{"compound": "Mg3Mn2N4", "space_group": "I4/mmm, tetragonal", "method": "DFT-r2SCAN", "cell volume per atom [Å^3/atom]": 11}
{"compound": "K3Li2Ti2F11", "space_group": "P4mm, tetragonal", "method": "r2SCAN+U", "cell volume per atom [Å^3/atom]": 13}
{"compound": "Mg4In2O6(O2)", "space_group": "P-1", "method": "DFT-r2SCAN", "cell volume per atom [Å^3/atom]": 11}
{"compound": "La20Mn8AgC12Sb7", "space_group": "Fm-3m, cubic", "method": "DFT-r2SCAN", "cell volume per atom [Å^3/atom]": 23}
{"compound": "Ge3O5", "space_group": "P21/c, monoclinic", "method": "DFT-r2SCAN", "cell volume per atom [Å^3/atom]": 12}
{"compound": "Zr3Si2", "space_group": "P4/mbm", "method": "DFT-r2SCAN", "cell volume per atom [Å^3/atom]": 19}
{"compound": "potassium tantalate", "space_group": "Pm-3m, cubic", "experiment": "volume = 12.69 Å³/atom (298 K, diffraction)", "method": "DFT-r2SCAN", "cell volume per atom [Å^3/atom]": 13}
{"compound": "Fe5BeB2", "space_group": "I4/mcm", "method": "DFT-r2SCAN", "cell volume per atom [Å^3/atom]": 9}
{"compound": "aluminum phosphate", "space_group": "P21, monoclinic", "experiment": "AlPO4 (P3121): volume = 12.89 Å³/atom (diffraction)", "method": "DFT-r2SCAN", "cell volume per atom [Å^3/atom]": 15}
{"compound": "Ba2Ni2O5", "space_group": "R32", "method": "DFT-HSE06", "cell volume per atom [Å^3/atom]": 19}
{"compound": "RbBeSb", "space_group": "P63/mmc, hexagonal", "method": "DFT-r2SCAN", "cell volume per atom [Å^3/atom]": 32}
{"compound": "cubic double perovskite Ba2YMoO6", "method": "DFT-r2SCAN", "cell volume per atom [Å^3/atom]": 15}